{"formula": "Hf4WCr", "sg": "P4/mmm", "xc": "GGA-PBEsol", "min. optical phonon freq. at Γ (imag. as negative) [cm⁻¹]": 48.91}
{"formula": "Ta2NbC2Si", "sg": "I4mm", "case": "on the lattice of Ta2VC2Si", "xc": "r2SCAN meta-GGA", "product of resistivity and electron mean free path along the c direction [10⁻¹⁶ Ω m²]": 651.8}
{"formula": "GeGa2O4", "sg": "Ama2", "case": "-2% biaxial strain in the (010) plane", "xc": "r2SCAN meta-GGA", "remark": "without LO-TO splitting", "top zone-centre optical mode [cm⁻¹]": 868}
{"formula": "AuInAg2", "sg": "P4mm", "xc": "r2SCAN+D3(BJ)-ATM", "volume per atom [Å³ per atom]": 18.6}
{"formula": "HfNbIn", "sg": "I4mm", "xc": "PET-OMat-S (machine-learned potential)", "min. optical phonon freq. at Γ (imag. as negative) [cm⁻¹]": 135.0}
{"formula": "HgZn3S3Se", "sg": "P3m1", "xc": "HSE06 hybrid DFT", "calculated bandgap energy [eV]": 1.89}
{"formula": "Li2B", "sg": "R-3m", "xc": "PET-OMAD-S (machine-learned potential)", "volume per atom [Å³ per atom]": 14.1}
{"formula": "Ce2Co2Si5Ge", "sg": "Amm2", "xc": "SevenNet-l3i5 (machine-learned potential)", "ΔE_f [eV/atom]": -0.70}
{"formula": "ScAgSSe", "sg": "Cm", "case": "-2% biaxial strain in the (010) plane", "xc": "r2SCAN meta-GGA", "min. optical phonon freq. at Γ (imag. as negative) [cm⁻¹]": 53.89}
{"formula": "In6PAs5", "sg": "C222", "xc": "DFT-LDA", "ΔE_f [eV/atom]": -0.21}
{"formula": "Zn4S3Te", "sg": "I-42m", "xc": "GGA-PBEsol", "volume per atom [Å³ per atom]": 21.2}
{"formula": "In5AlAs6", "sg": "P3m1", "case": "-2.25% uniaxial strain along [1-100], other dimensions held", "xc": "r2SCAN meta-GGA", "remark": "without LO-TO splitting", "top zone-centre optical mode [cm⁻¹]": 362}
{"formula": "D019 WIr3", "xc": "r2SCAN meta-GGA", "ΔE_f [eV/atom]": -0.36}
{"formula": "Co3Sn2Ge2", "sg": "Immm", "xc": "PET-OMat-S (machine-learned potential)", "min. optical phonon freq. at Γ (imag. as negative) [cm⁻¹]": -60.08}
{"formula": "YIn4GaN6", "sg": "C2/m", "case": "on the lattice of ScIn4GaN6", "xc": "HSE06 hybrid DFT", "⟨d_NN⟩ [Å]": 2.230, "⟨d⟩ from the Y site to its 6 NNs [Å]": 2.312}
{"formula": "Ni3Au2Bi", "sg": "P-6m2", "xc": "GGA-PBEsol", "D(E) averaged from about 0.2 eV below to about 0.2 eV above E_F [states/eV per atom]": 0.841, "G_Hill [GPa]": 41.48, "Young's modulus (Voigt–Reuss–Hill average) [GPa]": 113.1, "elastic stiffness c11 [GPa]": 215.9, "elastic stiffness c12 [GPa]": 118.5, "elastic stiffness c13 [GPa]": 93.72}
{"formula": "Rb2AcYTe2S2", "sg": "P2/m", "xc": "r2SCAN+SOC", "ΔE_f [eV/atom]": -1.90}
{"formula": "InAl7N5P3", "sg": "Pm", "xc": "MACE-MPA-0 (machine-learned potential)", "ΔE_f [eV/atom]": -0.77}
{"formula": "zeta′-Au5Sn", "case": "-0.75% uniaxial strain along [0001]", "xc": "PBEsol+D3(BJ)", "calculated bandgap energy [eV]": 0.00, "experiment": "unstrained Au5Sn (R32): band gap = 0 eV (a metal, no gap)"}
{"formula": "Mg2ScCu3", "sg": "P4/mmm", "xc": "MACE-MPA-0 (machine-learned potential)", "bulk elastic modulus [GPa]": 67}
{"formula": "ZrO2", "sg": "P42/nmc", "case": "+1% biaxial strain in the (100) plane", "xc": "GW (G₀W₀@PBEsol)", "calculated bandgap energy [eV]": 5.68, "experiment": "unstrained ZrO2 (tetragonal, P42/nmc): band gap = 5.8 eV"}
{"formula": "BaSr7Pb16", "sg": "Pm", "xc": "r2SCAN meta-GGA", "D(E) averaged from about 0.4 eV below to about 0.4 eV above E_F [states/eV per atom]": 0.385}
{"formula": "HgSb2Se2Cl2", "sg": "C2/m", "case": "+2.4% biaxial strain in the (001) plane", "xc": "r2SCAN meta-GGA", "longest Se bond length in the first coordination shell [Å]": 2.807, "strain perpendicular to the (001) plane [%]": -2.282}
{"formula": "magnesium chromate(VI)", "sg": "Cmcm", "xc": "evGW0@r2SCAN", "calculated bandgap energy [eV]": 5.37}
{"formula": "SrPbAlTaO6", "sg": "F-43m", "xc": "DFT-LDA", "remark": "doubtful: it includes the strain energy of another functional's geometry", "ΔE_mix vs. Fm-3m Sr2AlTaO6 and Fm-3m Pb2AlTaO6 [meV per atom]": 0.163}
{"formula": "Ga2ZnGeN4", "sg": "I-4", "xc": "B1WC", "calculated bandgap energy [eV]": 2.78, "experiment": "Ga2ZnGeN4 (alloy, P63mc): band gap = 3.02 eV"}
{"formula": "HfTiMoPd", "sg": "P4mm", "xc": "GGA-PBEsol", "ΔE_f [eV/atom]": -0.44}
{"formula": "NbAu2", "sg": "P6/mmm", "xc": "AM05+SOC", "calculated bandgap energy [eV]": 0.00}
{"formula": "Ta2Pd", "sg": "I4/mmm", "xc": "HSE06 hybrid DFT", "ΔE_f [eV/atom]": -0.29}
{"formula": "AlB2-type tantalum diboride", "case": "+2.4% biaxial strain in the (10-10) plane, other dimensions held", "xc": "PET-MAD-S 1.6 (machine-learned potential)", "remark": "without LO-TO splitting", "top zone-centre optical mode [cm⁻¹]": 823}
{"formula": "Ba2HfS2Se2", "sg": "I4/mmm", "case": "+2.4% biaxial strain in the (001) plane", "xc": "GLLB-SC", "calculated smallest direct gap [eV]": 1.853}
{"formula": "Ag2InBO4", "sg": "I-4", "xc": "SevenNet-0 (machine-learned potential)", "volume per atom [Å³ per atom]": 13.0}